Calculated properties

* Li₂In₂SiSe₆ [Cc, no. 9]: BLYP mean atomic volume 28.6 A^3/atom [experiment: volume = 25.07 Å³/atom (296 K, diffraction)]
* Y2Mo4O15 [P21/c]: PBE mean atomic volume 16.7 A^3/atom [experiment: volume = 15.79 Å³/atom (293 K, diffraction)]
* BeAl2O4 [Pnma]: r2SCAN mean atomic volume 8.1 A^3/atom [experiment: volume = 8.12 Å³/atom (298 K, diffraction)]
* Na2O [Fm-3m]: MS2 mean atomic volume 13.8 A^3/atom [experiment: volume = 14.25 Å³/atom (diffraction)]